First-principles data

According to LDA, VBr₃ (space group C2/m) has an energy of formation of -1.25 eV/atom. As measured, VBr3 (R-3) has a formation enthalpy of -107 kcal/mol (298 K).
According to r²SCAN, TiNi₃ (space group R-3m) has a density of 8.148 g/cm³, a mean distance to the nearest neighbour of 2.476 Å, a lattice constant a of 5.055 Å, a lattice constant c of 18.56 Å and a shortest distance from Ni to another atom of 2.441 Å.
At the N12 level, InGaAsSb (space group Pmmn) shows a volume of 21.8 Å³/atom.
According to r²SCAN, Ba₂PtO₂F₂ (space group I4/mmm) ((110) biaxial strain, ε = -1.2%) has a volume of 17.1 Å³/atom.
At the HSE level, SrYZn₂Ga₂ (space group P-3m1) (remark: doubtful: it includes the strain energy of another functional's geometry) shows an energy of formation of -0.54 eV/atom.
At the GGA-PBEsol level, H₂V₂O₅ (space group C2/m) ((001) biaxial strain, ε = -2.4%) shows a volume of 8.7 Å³/atom.
According to PBEsol+SOC, Ta₄Fe₃ (space group P6/mmm) has a net moment of 0.57 μB/atom.
According to r²SCAN+D3(BJ), Ta₃SBr₇ (space group Cm) (-1.5% strain applied along the [010] axis) has a volume of 24.9 Å³/atom.
According to r²SCAN, PdCoSn6 (space group R-3) has a density of 7.687 g/cm³, a mean distance to the nearest neighbour of 2.521 Å, a lattice constant a of 6.104 Å, a lattice constant c of 17.63 Å and a mean distance from the Co site to its 6 nearest neighbours of 2.497 Å.
At the SCAN level, KVTe₂O₈ (space group C2/m) (remark: doubtful: it includes the strain energy of another functional's geometry) shows an energy of formation of -1.43 eV/atom.
According to DD-r²SCANH, C₆H₁₀N₂O₄ (space group Ibam) has a calculated smallest direct gap of 3.802 eV.
At the GGA-PBEsol level, TiFe5 (space group F-43m) shows a volume of 11.8 Å³/atom.
According to SevenNet-l3i5 (machine-learned potential), SrPdCl₆ (space group R-3) has a volume of 26.5 Å³/atom.
At the SCAN+rVV10 level, A15 Nb shows a volume of 18.2 Å³/atom. In the lab, Nb (Im-3m) shows a volume of 18.56 Å³/atom (diffraction).
At the HSE level, Sm₆O₆TeS₂ (space group P-31m) shows a calculated band gap of 1.45 eV.
At the MS2 level, Al4CN2Se (space group I-42m) shows a volume of 13.2 Å³/atom.
At the r²SCAN level, Au₅NiSb (space group P4/mmm) shows a density of states within about 0.2 eV of the Fermi level of 0.508 states/eV per atom, a shear modulus (Hill average) of 21.86 GPa, a Young's modulus (Hill average) of 61.75 GPa, an elastic constant C11 of 136.6 GPa, an elastic constant C12 of 102.1 GPa and an elastic constant C13 of 109.8 GPa.
According to HSE, Fe₃Cu₅ (space group P2/m) (remark: doubtful: the run may have ended in a false, metastable or unconverged electronic or spin state) has a density of states within about 0.4 eV of the Fermi level of 0.316 states/eV per atom and a largest spin moment on one atom of 3.364 μB.
At the HSE12s level, Ni₆AgAl₂ (space group Fmmm) shows a density of states within about 0.2 eV of the Fermi level of 0.445 states/eV per atom.
According to r²SCAN+D3(BJ), Sc5Bi (space group Cmmm) has a density of states within about 0.2 eV of the Fermi level of 1.529 states/eV per atom.
At the WC level, Ba₂LuTaO₆ (space group P4/mmm) shows a calculated smallest direct gap of 0.187 eV.
At the HISS level, Co₂RuSi₂ (space group R3m) (lattice parameters set to Co₂NiSi₂ values) shows a net moment of 0.42 μB/atom.
According to GGA-PBEsol, WNi4 (space group I4/m) (on the lattice of MnNi4) has a density of states within about 0.2 eV of the Fermi level of 0.906 states/eV per atom.
At the optB88-vdW level, Au₂GaSn₂ (space group Cmc2₁) shows a density of states within about 0.2 eV of the Fermi level of 0.264 states/eV per atom.
At the r²SCAN level, Sc₄Sb₂AsP (space group P-3m1) shows a density of states within about 0.2 eV of the Fermi level of 0.209 states/eV per atom, a shear modulus (Hill average) of 51.41 GPa, a Young's modulus (Hill average) of 127.8 GPa, an elastic constant C11 of 133.1 GPa, an elastic constant C12 of 47.55 GPa and an elastic constant C13 of 60.17 GPa.
According to GGA-PBEsol, PdNi₃ (space group C2/m) (ferromagnetic configuration) has a net moment of 0.57 μB/atom. As measured, Ni0.75Pd0.25 (alloy, Fm-3m) has a saturation moment per atom of 0.59 μB.
At the GGA-PBEsol level, Nb₂FeNi₉ (space group P4/mmm) shows a lowest optical phonon at the zone centre (negative if imaginary) of 103.2 cm⁻¹.
According to GGA-PBEsol, ZrTi₆Sn₄ (space group R-3m) has a density of states within about 0.4 eV of the Fermi level of 1.042 states/eV per atom.
At the rev-vdW-DF2 level, Y₂AuIr (space group Fm-3m) shows a volume of 21.2 Å³/atom.
At the PBEsol+DMFT level, Co3Pd2Fe3 (space group P3m1) shows a largest lasting moment of a d shell in the paramagnet of 2.194 μB and a largest instantaneous moment of a d shell of 2.588 μB.
At the r²SCAN level, AuPdNiGa (space group Pmmm) (remark: doubtful: two programs disagree under PBEsol) shows a refractive index at 193 nm of 1.500.
According to r²SCAN, ZnSc2GeO6 (space group P4/mmm) has a density of states within about 0.2 eV of the Fermi level of 0.138 states/eV per atom.